First-principles data

LDA run on rock-salt YSb in Fm-3m finished: cell volume per atom = 27.9 Å³/atom [expt.: volume = 29.28 Å³/atom (diffraction)]
MACE-MPA-0 (machine-learned potential) run on niccolite (nickel arsenide), -3% (0001) biaxial strain finished: lowest optical phonon frequency at Γ (imaginary shown as negative) = 112.7 cm⁻¹
PBE run on La5Mn4AuAl15 in I4mm finished: ΔEf = -0.33 eV/atom
HSE06@PBE run on Zr3Si3N8 in C2 finished: calculated minimum direct energy gap = 2.851 eV
PBEsol run on hexagonal CaCu5 in P6/mmm, hexagonal, +1.5% (0001) biaxial strain (remark: doubtful) finished: strain energy per atom = 2.086 meV/atom
PET-OMat-S (machine-learned potential) run on rhombohedral Y3Au4 in R-3, rhombohedral finished: ΔEf = -0.90 eV/atom
MACE-MPA-0 (machine-learned potential) run on monoclinic GdInGa2O6 in Cm, monoclinic finished: arithmetic mean of the Voigt and Reuss shear moduli = 45.65 GPa, E_VRH = 120.4 GPa, polycrystalline Poisson's ratio ν (Hill average) = 0.318, longitudinal wave speed cL in a polycrystal = 5.140 km/s, isotropic aggregate VS = 2.654 km/s, elastic-constant Debye temperature TD = 376.2 K
MACE-MPA-0 (machine-learned potential) run on trigonal HfMoCN in P3m1, trigonal, [11-20]–[0001] shear strain: +6.75% (remark: doubtful: it relaxed to a cell whose proportions differ from the given one's by over 8%) finished: strain energy per atom = 17.09 meV/atom, shear stress τ = 7.408 GPa
LDA run on rhombohedral GeScSbTe4 in R3m, rhombohedral (remark: doubtful: it includes the strain energy of another functional's geometry) finished: ΔEf = -0.47 eV/atom
PBEsol run on orthorhombic HfMoNi in Imma, orthorhombic, -1.5% (001) biaxial strain finished: unit-cell edge length a = 4.864 Å, b-axis lattice constant = 4.958 Å, lattice parameter c = 7.611 Å, mass density = 12.06 g/cm3, mean NN distance = 2.597 Å, minimum distance from Mo to its nearest neighbors = 2.432 Å
LDA run on GeSi2C2Sn in Cm, -1.5% biaxial strain in the (100) plane finished: calculated energy gap = 0.00 eV
HSE06@PBE run on rhombohedral InAlS3 in R-3c, rhombohedral finished: calculated energy gap = 2.29 eV
MACE-MPA-0 (machine-learned potential) run on trigonal Ta4TiNbC2N4 in P3m1, trigonal finished: lowest optical phonon frequency at Γ (imaginary shown as negative) = 35.38 cm⁻¹
revTPSS run on monoclinic Pb8S3Se3Te2 in Pm, monoclinic finished: calculated minimum direct energy gap = 0.456 eV
PET-OMat-S (machine-learned potential) run on ThCr2Si2-type LaNi2As2 finished: cell volume per atom = 17.4 Å³/atom
PBEsol+D3(BJ) run on rhombohedral HgGeSb2 in R3m, rhombohedral, uniaxial [0001] strain of +1.6% finished: density of states within about 0.2 eV of the Fermi energy = 0.334 states/eV per atom